DFT results

* rhombohedral CeRbS₂ (R-3m, #166), shear strain of +6.75% between the [11-20] and [0001] directions: GGA-PBEsol magnetic moment 0.25 μB per atom
* rhombohedral SiCl₃ (R-3, #148), -2.4% biaxial strain parallel to (0001): PET-MAD-S 1.6+D3(BJ) (machine-learned potential) ΔE vs. the undeformed cell 2.313 meV atom⁻¹, average in-plane stress (tensile positive) -0.601 GPa
* hexagonal TaB₂: AM05 cell volume per atom 9.0 A^3/atom [experimental value: volume 8.90 Å³/atom (diffraction)]
* orthorhombic Ni₂AlRu₆Nb₃ (Immm, #71): r²SCAN D_calc 10.08 g/cc, mean nearest-neighbour distance 2.611 Å, cell length a 4.294 Å, unit cell dimension b 6.114 Å, lattice constant c 12.92 Å, average of the 8 shortest interatomic distances from the Ni site 2.658 Å
* rhombohedral Hg₄SSe₂Te (R3m, #160), under biaxial strain of +1.5% in the (10-10) plane, other dimensions fixed: GGA-PBEsol calculated bandgap 0.00 eV
* monoclinic Al₄Ga₂P₅As (Cm, #8), +1% biaxial strain parallel to (001): r²SCAN maximum first-shell bond length around gallium 2.436 Å, relative change in the (001) interplanar spacing -0.746 %
* ZrSi2GeO8 (Cm): LDA calculated Eg^dir 4.208 eV
* triclinic C₄H₆Cl₁₀Si₄ (P-1, #2): rVV10 CBM effective mass 0.82 m_e
* triclinic Al₂TeSe₂ (P1, #1), constrained to the Ga₂TeSe₂ lattice: GGA-PBEsol (remark: doubtful) CBM effective mass 0.39 m_e
* Tl2Ag2SeS (Pmma): r²SCAN E − E(P4mm ordering) 2.277 meV atom⁻¹
* Pb3CdSe4 (I4/mmm), at 2 GPa: GGA-PBEsol cell volume per atom 26.0 A^3/atom
* orthorhombic Al₃PtRu₂ (Cmmm, #65): GGA-PBEsol modulus of rigidity (Hill average) 122.7 GPa, Young's modulus E in the Hill approximation 310.1 GPa, ν (Hill average) 0.263, speed of sound (longitudinal, polycrystalline) 6.218 km/s, polycrystalline shear wave velocity 3.524 km/s, Debye temperature from elastic wave velocities 491.3 K
* Zn2Si2PSb2As (P1), P1 order with 50% unlike pairs: r²SCAN direction-averaged hole mass mh (harmonic mean) 0.177 m_e, E − E(C2 ordering) -2.760 meV atom⁻¹
* orthorhombic GaSc (Pnma, #62), constrained to the ScSi lattice: LDA calculated bandgap 0.00 eV
* tetragonal MgGeTe₂ (P4/mmm, #123): r²SCAN compression modulus 54 GPa
* tetragonal AlGaIn₂As₄ (I-42m, #121): MACE-MPA-0 (machine-learned potential) cell volume per atom 26.6 A^3/atom
* cubic SnTiSr₂O₆ (Fm-3m, #225): MACE-MPA-0 (machine-learned potential) formation energy from the elements -2.82 eV atom⁻¹
* tetragonal ZnY₃N (P4/mmm, #123): SCAN+rVV10 cell volume per atom 20.7 A^3/atom
* HgTa2O6 (P42/mnm), -3% biaxial strain in the (001) plane: HSE cell length a 4.748 Å, lattice constant c 9.862 Å, D_calc 9.836 g/cc, mean nearest-neighbour distance 1.980 Å, shortest Ta–neighbor distance in the first coordination shell 1.931 Å, maximum first-shell bond length around tantalum 2.032 Å
* cubic Al₄As₃N (Pm-3m, #221): HSE (remark: doubtful: it includes the strain energy of another functional's geometry) formation energy from the elements -0.02 eV atom⁻¹
* orthorhombic Zr₂SrBaO₆ (Pmma, #51), ordered, space group Pmma, 33% unlike pairs: r²SCAN E − E(Imm2 ordering) -1.397 meV atom⁻¹
* orthorhombic PbHg₃S₂Se₂ (Cmm2, #35): r²SCAN formation energy from the elements -0.25 eV atom⁻¹
* SiGe (P-6m2), +0.75% biaxial strain in the (10-10) plane: PET-MAD-S 1.6 (machine-learned potential) (remark: without LO-TO splitting) highest Γ-point phonon frequency 458 cm^-1 [experimental value: Si0.5Ge0.5 (diamond-type random alloy, Fd-3m): highest zone-centre phonon 490 cm⁻¹ (film, 300 K, Raman scattering)]
* Zr6AgZn (Pm-3): GGA-PBEsol formation energy from the elements -0.11 eV atom⁻¹
* trigonal Cd₄Pb₂SSe₅ (P3m1, #156): GGA-PBEsol formation energy from the elements -0.47 eV atom⁻¹
* chalcopyrite SnCdP₂ (I-42d, #122), -2% biaxial strain parallel to (100): GGA-PBEsol cell volume per atom 24.6 A^3/atom
* orthorhombic RhIrV₂ (Cmmm, #65), shear strain of +1.8% between the [100] and [001] directions: r²SCAN average DOS within approximately ±0.2 eV of the Fermi level 0.535 states/eV per atom, ΔE vs. the undeformed cell 1.038 meV atom⁻¹, shear stress τ 1.360 GPa
* orthorhombic CuBaSO (Pmmm, #47), uniaxial strain ε = +0.75% along [001]: HSE cell volume per atom 20.2 A^3/atom
* orthorhombic Ni₄TiZr₂Si₄ (Imm2, #44): SOGGA (remark: doubtful: it includes the strain energy of another functional's geometry) formation energy from the elements -0.98 eV atom⁻¹
* cubic YCsRb₂F₆ (Fm-3m, #225): LDA cell volume per atom 22.1 A^3/atom
* monoclinic ordered Ge₀.₇₅Sn₀.₂₅C (Pm, #6): HSE average DOS within approximately ±0.2 eV of the Fermi level 0.175 states/eV per atom
* Mg3La4Sn (R-3m): MACE-MPA-0 (machine-learned potential) cell volume per atom 30.8 A^3/atom